At the SevenNet-0 (machine-learned potential) level, Rb4AsF (R-3m) shows an elastic stiffness c44 of 9.84 GPa.
According to DFT-r2SCAN, Cu (Fm-3m) has an elastic stiffness c44 of 91.42 GPa, a Poisson's ratio (Voigt–Reuss–Hill average) of 0.342, a longitudinal sound speed in the polycrystalline material of 5.095 km/s, a v$_{t}$ (polycrystal) of 2.497 km/s and a θ$_{D}$ from elastic constants of 370.4 K. As measured, it has a C44 of 75.4 GPa (fcc), a Poisson's ratio of 0.33 (polycrystal, cast), a longitudinal speed of sound of 4759 m/s (293 K), a transverse speed of sound of 2.33 km/s (293 K, ultrasonic) and a Debye temperature of 345 K (calorimetric).
At the PET-OMat-S (machine-learned potential) level, SnSi$_{5}$C$_{6}$ (P3m1) shows an elastic stiffness c44 of 128.8 GPa.
According to DFT-PBE, cubic PbTiO3 (Pm-3m) has an elastic stiffness c44 of 97.15 GPa, a Poisson's ratio (Voigt–Reuss–Hill average) of 0.276, a longitudinal sound speed in the polycrystalline material of 6.041 km/s, a v$_{t}$ (polycrystal) of 3.362 km/s and a θ$_{D}$ from elastic constants of 480.3 K. Experimentally, PbTiO3 (Pm-3m) has a C44 of 62 GPa (cubic paraelectric, 783 K). Experimentally, PbTiO3 (perovskite, P4mm) has a Poisson's ratio of 0.2 (ceramic, approximate). Experimentally, PbTiO3 (P4mm) has a Debye temperature of 337 K (polycrystal, calorimetric, specific heat).